1. Sr4Cd3Si5 [P63/mmc]: r²SCAN bulk modulus 51 GPa
2. orthorhombic Sr₃AsP [Pnma, No. 62]: r²SCAN bulk modulus 40 GPa
3. tetragonal La₂Sc₂Ga₂O [I4/mmm, No. 139]: r²SCAN bulk modulus 64 GPa
4. orthorhombic copper zinc silicon selenide: r²SCAN bulk modulus 71 GPa
5. monoclinic DyNi₂B₂ [C2/c, No. 15]: r²SCAN bulk modulus 175 GPa
6. Co4Ta2O9 [P-3c1]: r2SCAN+U+rVV10 bulk modulus 185 GPa [experiment: bulk modulus 170.6 GPa (equation-of-state fit to high-pressure cell volumes)]
7. tetragonal V₂SiO₅ [I4₁/amd, No. 141]: r²SCAN bulk modulus 201 GPa
8. tetragonal CdSc₂O₂ [I4/mmm, No. 139]: r²SCAN bulk modulus 93 GPa
9. orthorhombic Sc₃Co₂Ga₉ [Immm, No. 71]: r²SCAN bulk modulus 105 GPa
10. tetragonal YPt₃Ge [P4mm, No. 99]: r2SCAN+rVV10 bulk modulus 136 GPa
11. monoclinic LiZnGaSe₃ [Cm, No. 8]: r2SCAN+rVV10 bulk modulus 48 GPa
12. trigonal Li₂ThCl₆ [P3̄1m, No. 162]: r²SCAN bulk modulus 28 GPa